First-principles data

Compound & Symmetry & experiment & Functional & Mean atomic volume [Å³ per atom] \\
\hline
ScRhPtGa intermetallic & I-4m2 & - & r²SCAN & 15 \\
Mn2AuGa intermetallic & P4/mmm & - & r²SCAN & 15 \\
Pd5AlI2 (palladium aluminum iodide) & I4/mmm & volume = 20.07 Å³/atom (diffraction) & r²SCAN+rVV10 & 20 \\
Rb4CaNp3O12 (rubidium calcium neptunium oxide) & Im-3m & - & r²SCAN & 16 \\
Ca2LaIn9 intermetallic & P4/mmm & - & r²SCAN & 26 \\
Ca3Pd7Cu2 & R-3m & - & r²SCAN & 18 \\
Gd3Cu2CmO8 & P4mm & - & r²SCAN+U & 13 \\
CrSnSbO6 & P-31c & - & r²SCAN+U & 11 \\